copper sulfide (Cu2S) in Cmcm, #63, P substituting for S (PS), substituted fraction x = 1/8 by r²SCAN -> lattice constant a 3.869 Å, lattice constant b 6.962 Å, lattice constant c 7.212 Å, mean distance from the doped site to its 5 nearest neighbours 2.219 Å, change in volume per atom -0.141 %
GeHf2O8Sn in Immm, #71 by PBE -> hole mass (harmonic mean over directions) 1.707 m_e
hafnium zirconium selenide (HfZrSe6), 2D sheet by r²SCAN (remark: doubtful) -> electron affinity 4.71 eV
Co-Ag-Al compound CoAgAl2 in P4/mmm, #123, (110) facet, 6.1-Å-thick slab by PBE -> net moment 0.15 μB/atom
C in R-3m, sheet, 2 layers by rev-vdW-DF2 (remark: doubtful) -> work function 4.44 eV; vs experiment: C (graphene, P63/mmc): work function = 4.34 eV (monolayer, film)
hafnium zirconium oxide (HfZr3O8) in I-42m, #121, neutral Zr vacancy (VZr) (site 2 of 2), 24 atoms per supercell, pure elements as reference by MACE-MPA-0 (machine-learned potential) -> defect formation energy 15.19 eV
BaZnAsF in P4/nmm, (100) surface, 4.2 Å film by HSE06@PBE -> theoretical band gap 1.75 eV
BiI3-type Br3V, 2D sheet, number of layers: 2 by LDA -> net moment 0.50 μB/atom
ZnO, (10-10) film, about 11 Å thick, with Mg for the outermost Zn by WC -> ionization energy 5.17 eV
scandium indium nitride (Sc3In2N5) in C2/m, #12, neutral Li interstitial defect (Li_i), 30-atom supercell by PBEsol -> largest shift of a host atom 0.257 Å
molybdenum tungsten oxide (MoWO6) in P4mm, #99, P substituting for O (PO) (next to 1 W), 8.33% P doping, +1.5% biaxial strain in the (001) plane by PBEsol (remark: doubtful: the moment doesn't fit the electron count, so bands are partly filled on this k-mesh) -> net spin moment of the cell 1.72 μB, largest spin moment on one atom 0.708 μB
LaY2LuO6 in P3m1, (11-20) surface, 5.5 Å film by PBEsol -> surface energy 1.36 J/m2